First-principles data

Within DFT-PBEsol, cesium hydrosulfide (P21/m, monoclinic) (remark: doubtful: two programs disagree under PBEsol) is found to have an ε(0) of 13.
Rb2K2SeS (Pmn21, orthorhombic) ((010) biaxial strain, ε = -1%) was studied in DFT-r2SCAN, where its ε(0) equals 8.
TlHfS2Cl (P21/m) (+3% uniaxial strain along [010]) was studied in DFT-PBEsol (remark: doubtful), where its ε(0) equals 26.
Sr2H2O2ClBr (P3m1) was studied in DFT-PBEsol, where its ε(0) equals 7.
Within DFT-PBEsol, CdZn2SSe2 (Cm, monoclinic) (remark: doubtful) is found to have an ε(0) of 10.
MgAgVO4 (I-4, tetragonal) was studied in DFT-PBEsol, where its ε(0) equals 7.
Within DFT-PBEsol, BiNbO4 (C2/c) is found to have an ε(0) of 51. In experiments on BiNbO4 (Pnna), the static permittivity is 41 (ceramic, sintered at 920 C with ZnO-B2O3 aid, microwave frequency).
Within DFT-r2SCAN, tetragonal calcium tungstate ((001) biaxial strain, ε = -0.75%) is found to have an ε(0) of 10. Experiment gives unstrained CaWO4 (I41/a) a static permittivity of 10.7 (powder, microwave permittivity measurement).
Sr2ZrTiO6 (C2/m, monoclinic) ((001) biaxial strain, ε = +1.6%) was studied in r2SCAN+D3(BJ)-ATM, where its ε(0) equals 101.
Within DFT-PBEsol, Ca4O3F2 (C2/m, monoclinic) is found to have an ε(0) of 10.
Cs2WO2S2 (C2/c) (-2.25% biaxial strain in the (001) plane) was studied in DFT-r2SCAN, where its ε(0) equals 6.
AuAlS2 (P42/m) was studied in DFT-PBEsol, where its ε(0) equals 6.